First-principles data

r2SCAN meta-GGA gives Ba3O2Te (space group I4/mmm) an E_form of -2.55 eV per atom.

r2SCAN meta-GGA gives YO (space group R-3m) an E_form of -3.14 eV per atom.

r2SCAN+rVV10 gives Hf3B4C (space group R-3m) an E_form of -1.07 eV per atom.

r2SCAN meta-GGA predicts that Zr3ZnO (space group Pm-3m) has an E_form of -1.18 eV per atom.

r2SCAN meta-GGA predicts that Nb3MnN3 (space group Pm-3m) has an E_form of -0.95 eV per atom.

r2SCAN meta-GGA predicts that GaZn2Ti5N2 (space group P-6m2) has an E_form of -0.98 eV per atom.

r2SCAN meta-GGA gives RuW6C7 (space group P-6m2) an E_form of -0.04 eV per atom.

r2SCAN meta-GGA predicts that In2Zn4O7 (space group P6_3/mmc) has an E_form of -1.64 eV per atom.

r2SCAN meta-GGA predicts that MnSc3N4 (space group Pm-3m) has an E_form of -1.75 eV per atom.

r2SCAN meta-GGA gives Ti4Ta9V5Ge6C12 (space group P3m1) an E_form of -0.68 eV per atom.

r2SCAN meta-GGA predicts that InAuNb6 (space group Pm-3) has an E_form of -0.08 eV per atom.

r2SCAN+rVV10 predicts that SnCuY (space group P6_3/mmc) has an E_form of -0.65 eV per atom.

r2SCAN meta-GGA predicts that Ta2NiN3 (space group P6_3/mcm) has an E_form of -0.87 eV per atom.

Experimentally, AlTi (P4/mmm) has a formation enthalpy of -72.7 kJ/mol. r2SCAN meta-GGA gives gamma-AlTi an E_form of -0.45 eV per atom.

r2SCAN+rVV10 gives Hf3CN (space group R3m) an E_form of -1.31 eV per atom.

r2SCAN meta-GGA predicts that MnFe (space group Pmma) has an E_form of 0.14 eV per atom.

r2SCAN meta-GGA predicts that Ti3Ge (space group Pm-3m) has an E_form of -0.41 eV per atom.

r2SCAN meta-GGA predicts that SnGa4ZnBeGeP8 (space group Pmn2_1) has an E_form of -0.39 eV per atom.

r2SCAN meta-GGA gives W8TiZr (space group P4/m) an E_form of 0.01 eV per atom.

r2SCAN meta-GGA predicts that Hf3PdO8 (space group P2) has an E_form of -2.89 eV per atom.

r2SCAN meta-GGA predicts that WMo3Si8 (space group P4/mmm) has an E_form of -0.43 eV per atom.

r2SCAN meta-GGA gives Ga8Be3GeSi2B2As16 (space group P-4) an E_form of -0.30 eV per atom.

r2SCAN+rVV10 predicts that Al3InN4 (space group Pmn2_1) has an E_form of -1.28 eV per atom.

r2SCAN meta-GGA predicts that TiZrSr4Na4O10 (space group P4) has an E_form of -2.77 eV per atom.